According to hybrid DFT (HSE06), a (010)-oriented surface of Ga₂AlP₃ (Cc, #9) (11.6 Å film) has a calculated band gap of 1.9 eV.
At the DFT (r2SCAN) level, a (010)-oriented surface of double perovskite La₂CoPtO₆ (8.7 Å film) shows a calculated band gap of 0.5 eV.
According to DFT (LDA), an atomically thin sheet of Ca₂MnI₆ (P3̄1m, #162) (1 layer) has a calculated band gap of 1.9 eV.
According to MS1, the (311) surface of BaSr (Fd-3m) (11.5 Å film) has a calculated band gap of 0.0 eV.
At the evGW0@r2SCAN level, HgTlInPbBr₄ (Cm, #8) shows a calculated band gap of 2.6 eV.
At the DFT (r2SCAN) level, a (112̄0)-oriented surface of Hf₄AuZnC₂ (P6̄m2, #187) (8.1 Å film) shows a calculated band gap of 0.0 eV.
When PbCl2 (Pnma) is measured, the band gap is 4.86 eV (probably a direct gap, at an unstated temperature, from optical spectra, on microcrystals embedded in NaCl). According to DFT (LDA), the (110) surface of cotunnite (PbCl2) (Pnma) (7.2 Å film) has a calculated band gap of 3.2 eV.
At the HSEsol level, Hf6AlInP2 (Amm2) shows a calculated band gap of 0.0 eV.
According to hybrid DFT (HSE06), a (100)-oriented surface of LiCaBi (Pnma, #62) (7.7 Å film) has a calculated band gap of 1.0 eV.
At the HSEsol level, a (110)-oriented surface of Sr₃Pt₄Ge₂ (C2/m, #12) (7.9 Å film) shows a calculated band gap of 0.0 eV.
According to HSE12s, a (100)-oriented surface of MgLa₂ (Cmcm, #63) (3.8 Å film) has a calculated band gap of 0.0 eV.
According to hybrid DFT (HSE06), a (112̄0)-oriented surface of Nb₂GaC (niobium gallium carbide) (R3̄m, #166) (4.7 Å film) has a calculated band gap of 0.0 eV.
According to hybrid DFT (HSE06), MgPb₂SSe₂ (P3m1, #156) has a calculated band gap of 0.8 eV.
At the DFT-PBEsol level, a (112̄0)-oriented surface of SrMgPd₄Sn₂ (R3̄m, #166) (11.3 Å film) shows a calculated band gap of 0.0 eV.
According to hybrid DFT (HSE06), the (010) surface of CaIr2B2 (Fddd) (4.6 Å film) has a calculated band gap of 0.0 eV.
At the DFT (r2SCAN) level, Cu3Au-type TiPt₃ shows a calculated band gap of 0.0 eV.